Computed values

TlMn3AlO8 (R3m) / r2SCAN+rVV10 / bulk modulus K: 67 GPa
behoite (Be(OH)2) / r2SCAN+rVV10 / cell volume per atom: 7.2 Å3/atom; vs experiment: volume = 7.38 Å³/atom (diffraction)
SrSc2O4 (Cmcm) / HSE06 / calculated band gap E_g: 4.47 eV
CaBiO2Cl (P2_1/m) / r2SCAN+rVV10 / cell volume per atom: 19.4 Å3/atom
SnO2 (P-3m1) / DD-r2SCANH with spin-orbit coupling / difference between the lowest direct and fundamental band gaps (E_dir − E_g) in DD-r2SCANH: 0.05 eV
CdAl2ThO6 (R32) / r2SCAN / density: 7.85 g/cm3 / energy relative to competing phases: 70 meV atom⁻¹ / cohesion energy: 6.22 eV per atom
BaSe3 (P-42_1m) / HSE06 / cell volume per atom: 28.8 Å3/atom; vs experiment: volume = 28.15 Å³/atom (diffraction)
LiHfPdTl (F-43m) / HSE06 / calculated smallest direct gap: 1.58 eV
AlPO4 (Cm) / PBE / density: 1.77 g/cm3 / energy relative to competing phases: 36 meV atom⁻¹ / cohesion energy: 5.83 eV per atom; vs experiment: AlPO4 (phase not stated): density = 2566 kg/m³ (298 K)
GdPaPt2 (Pmmn) / r2SCAN / formation enthalpy: -0.99 eV per atom
Mn4NBr5 (P1) / r2SCAN+U+rVV10 / formation enthalpy: -0.93 eV per atom
MoTeSe (P-6m2), gap: HSE06, wavelength: 589, thickness: 500 / r2SCAN+rVV10 with independent particles and HSE06's gap, where absorption reaches 1 per μm / photon energy at which the absorption coefficient reaches 1 μm⁻¹: 1.49 eV
SrLuNi8B2 (P6/mmm) / r2SCAN / magnetization M: 0.00 μ_B/atom
CsZn2AlTe4 (P2) / r2SCAN / cell volume per atom: 39.4 Å3/atom
Li3SbO4 (P2/c) / HSE06 / calculated smallest direct gap: 5.25 eV
TaIr3 (P6_3/mmc) / PBE / shear modulus: 191 GPa / modulus of elasticity: 480 GPa